Calculated properties

A phosphorus substitutional on selenium (PSe) in stannite-type Cu2ZnSnSe4 (1 of 16 replaced) was studied in PBEsol, where its cell parameter a equals 5.633 Å, its unit-cell edge length c equals 11.35 Å, its ⟨dNN⟩ (dopant site, 4-fold coordination) equals 2.312 Å and its ΔV/V (per-atom volumes) equals -0.947 %.

t-Te was studied in PBE, where its cell parameter a equals 4.487 Å, its unit-cell edge length c equals 5.950 Å and its density equals 6.127 g/cm^3. Measurements on it find a = 4.46, c = 5.95 Å (trigonal) and a density of 6.2 g/cm³ (trigonal, 298 K).

Within r2SCAN, SnGe15 in P3m1 is found to have a cell parameter a of 4.039 Å and a unit-cell edge length c of 26.70 Å.

Within PBEsol, a hafnium substitutional on tantalum (HfTa) in cubic Ca1 Fe4 Ta1 in No. 216 (1 of 4 replaced) is found to have a cell parameter a of 6.902 Å, a ⟨dNN⟩ (dopant site, 16-fold coordination) of 2.912 Å and a ΔV/V (per-atom volumes) of 0.690 %.

tetragonal Ba2 O6 Pb1 Ti1 in No. 99 was studied in r2SCAN, where its cell parameter a equals 5.809 Å and its unit-cell edge length c equals 4.277 Å.

Within PBEsol, an oxygen substitutional on nitrogen (ON) (next to 6 Sc) in tetragonal N5 Sc3 Y2 in No. 139 (O doping level: 20%) is found to have a cell parameter a of 3.289 Å, a unit-cell edge length c of 22.97 Å, a ⟨dNN⟩ (dopant site, 6-fold coordination) of 2.299 Å and a ΔV/V (per-atom volumes) of -0.869 %.

rhombohedral Bi2 Mn1 Se2 Te2 in No. 166 was studied in PBE+D3(BJ), where its cell parameter a equals 4.147 Å and its unit-cell edge length c equals 39.36 Å.

rhombohedral F1 N1 Sr2 in No. 166 was studied in PBE, where its cell parameter a equals 3.789 Å, its unit-cell edge length c equals 18.67 Å, its density equals 4.469 g/cm^3, its mean nearest-neighbor separation equals 2.636 Å and its minimum interatomic distance equals 2.584 Å.

Within r2SCAN, Ta2WNb3C3N3 in P31m is found to have a cell parameter a of 5.198 Å, a unit-cell edge length c of 5.513 Å, a density of 11.62 g/cm^3, a mean nearest-neighbor separation of 2.190 Å and an average nearest-neighbor distance around Nb (CN = 6) of 2.227 Å.

Within PBEsol, a nitrogen substitutional on oxygen (NO) (site 5 of 6) in tetragonal ordered W0.75Mo0.25O3 in No. 99 (N doping level: 8.33%) is found to have a cell parameter a of 5.324 Å, a unit-cell edge length c of 7.923 Å, a mean nearest-neighbor distance dNN of the dopant site of 1.734 Å and a ΔV/V (per-atom volumes) of 0.867 %.

Within r2SCAN, a tin substitutional on gallium (SnGa) (site 2 of 2) in trigonal Al1 Ga2 In3 N6 in No. 156 (1 of 6 replaced) is found to have a cell parameter a of 3.360 Å, a unit-cell edge length c of 16.59 Å, a ⟨dNN⟩ (dopant site, 4-fold coordination) of 2.103 Å and a ΔV/V (per-atom volumes) of 1.842 %.

Within PBE, rhombohedral ordered In0.4Al0.6N in No. 166 is found to have a cell parameter a of 3.057 Å and a unit-cell edge length c of 38.00 Å.

rhombohedral P3 Sn1 in No. 166 was studied in PBEsol, where its cell parameter a equals 7.384 Å, its unit-cell edge length c equals 10.27 Å, its density equals 4.348 g/cm^3, its mean nearest-neighbor separation equals 2.340 Å and its minimum interatomic distance equals 2.234 Å. Experiment gives it a = 7.367 Å (XRD) and a density of 4.1 g/cm³ (273 K).

monoclinic Nb1 S6 Sn1 V1 in No. 8 was studied in PBE+D3(BJ), where its cell parameter a equals 12.76 Å, its lattice parameter b equals 3.406 Å and its unit-cell edge length c equals 8.215 Å.

Within r2SCAN, a titanium substitutional on tin (TiSn) in rhombohedral Ag1 Se2 Sn1 in No. 166 (Ti doping level: 14.3%) is found to have a cell parameter a of 4.023 Å, a unit-cell edge length c of 19.60 Å, a ⟨dNN⟩ (dopant site, 6-fold coordination) of 2.625 Å and a ΔV/V (per-atom volumes) of -0.769 %.

monoclinic F6 In1 Y1 in No. 5 was studied in PBEsol, where its cell parameter a equals 6.008 Å, its lattice parameter b equals 6.008 Å, its unit-cell edge length c equals 8.455 Å, its density equals 3.457 g/cm^3, its mean nearest-neighbor separation equals 2.098 Å and its average nearest-neighbor distance around In (CN = 6) equals 2.101 Å.

Within PBE, rhombohedral C1 In2 S1 in No. 160 is found to have a cell parameter a of 3.840 Å, a unit-cell edge length c of 20.11 Å, a density of 5.309 g/cm^3, a mean nearest-neighbor separation of 2.293 Å and a minimum interatomic distance of 2.174 Å.

monoclinic Al2 N7 Sc4 Y1 in No. 8 was studied in PBEsol, where its cell parameter a equals 10.41 Å, its lattice parameter b equals 3.151 Å, its unit-cell edge length c equals 9.374 Å, its density equals 4.566 g/cm^3, its mean nearest-neighbor separation equals 2.119 Å and its ∠(a, c) of the conventional cell equals 95.27 degrees.

Within r2SCAN, monoclinic O5 Sn1 W1 in No. 6 is found to have a cell parameter a of 6.338 Å, a lattice parameter b of 3.767 Å, a unit-cell edge length c of 7.513 Å, a density of 7.086 g/cm^3, a mean nearest-neighbor separation of 1.889 Å and a ∠(a, c) of the conventional cell of 91.63 degrees.

Within PBEsol, orthorhombic Pt in No. 63 is found to have a cell parameter a of 2.725 Å, a lattice parameter b of 4.725 Å, a unit-cell edge length c of 4.698 Å, a density of 21.43 g/cm^3, a mean nearest-neighbor separation of 2.725 Å and an average nearest-neighbor distance around Pt (CN = 12) of 2.777 Å. Experimentally, Pt (native platinum, Fm-3m) has a density of 21.45 g/cm³.

Within r2SCAN, a nitrogen substitutional on phosphorus (NP) (site 4 of 4) in triclinic ordered Ga0.75Al0.25P in No. 1 (1 of 16 replaced) is found to have a cell parameter a of 3.813 Å, a lattice parameter b of 6.605 Å, a unit-cell edge length c of 6.600 Å, a ⟨dNN⟩ (dopant site, 4-fold coordination) of 2.031 Å and a ΔV/V (per-atom volumes) of -3.554 %.

A nitrogen substitutional on carbon (NC) (2-fold site) in rhombohedral B4C in No. 166 (1 of 12 replaced) was studied in r2SCAN, where its cell parameter a equals 5.630 Å, its unit-cell edge length c equals 12.10 Å, its ⟨dNN⟩ (dopant site, 2-fold coordination) equals 1.302 Å and its ΔV/V (per-atom volumes) equals 0.126 %.

trigonal C2 Nb1 Si1 in No. 156 was studied in PBEsol, where its cell parameter a equals 3.194 Å and its unit-cell edge length c equals 5.500 Å.

Within PBE+D3(BJ), a bismuth substitutional on selenium (BiSe) in 1T-PtSe2 (1 of 18 replaced) is found to have a cell parameter a of 3.790 Å, a unit-cell edge length c of 4.918 Å, a ⟨dNN⟩ (dopant site, 3-fold coordination) of 2.716 Å and a ΔV/V (per-atom volumes) of 2.970 %.

Within PBE+D3(BJ), Sc substituting for W in WMoO4 in P-6m2 (1 in 4) is found to have a cell parameter a of 2.864 Å, a unit-cell edge length c of 9.864 Å, a ⟨dNN⟩ (dopant site, 6-fold coordination) of 2.111 Å and a ΔV/V (per-atom volumes) of 1.500 %.

As substituting for Sn in Ag6InSn in P4/mmm (under +3% of biaxial strain in the (001) plane, 1 in 4) was studied in LDA, where its cell parameter a equals 5.960 Å, its unit-cell edge length c equals 3.921 Å, its ⟨dNN⟩ (dopant site, 12-fold coordination) equals 2.902 Å and its ΔV/V (per-atom volumes) equals -0.736 %.

trigonal ordered Ga2.5Al0.5N2As in No. 156 was studied in r2SCAN, where its cell parameter a equals 3.432 Å and its unit-cell edge length c equals 17.26 Å.

Nb substituting for Ta in VTaC2 in R-3m (1 in 7) was studied in PBE, where its cell parameter a equals 3.078 Å, its unit-cell edge length c equals 14.89 Å, its ⟨dNN⟩ (dopant site, 6-fold coordination) equals 2.212 Å and its ΔV/V (per-atom volumes) equals -0.031 %.

tetragonal As2 Cu4 P2 Ti1 in No. 123 was studied in PBEsol, where its cell parameter a equals 3.510 Å and its unit-cell edge length c equals 11.60 Å.

Within rev-vdW-DF2, orthorhombic ordered GeS0.5Te0.5 in No. 26 is found to have a cell parameter a of 3.955 Å, a lattice parameter b of 4.472 Å, a unit-cell edge length c of 11.16 Å, a density of 5.129 g/cm^3, a mean nearest-neighbor separation of 2.528 Å and an average nearest-neighbor distance around Te (CN = 3) of 2.792 Å.

Within PBE, 4H-Ge in No. 194 is found to have a cell parameter a of 4.072 Å and a unit-cell edge length c of 13.35 Å. As measured, Ge (P63/mmc) has a = 3.99, c = 13.107 Å (4-layer polytype, powder X-ray diffraction refinement).

β-Si3N4 was studied in PBEsol, where its cell parameter a equals 7.648 Å, its unit-cell edge length c equals 2.919 Å, its density equals 3.151 g/cm^3, its mean nearest-neighbor separation equals 1.741 Å and its minimum interatomic distance equals 1.738 Å. Experimentally, Si3N4 (P63/m) has a = 7.608, c = 2.911 Å (β (hP14)) and a density of 3200 kg/m³ (β).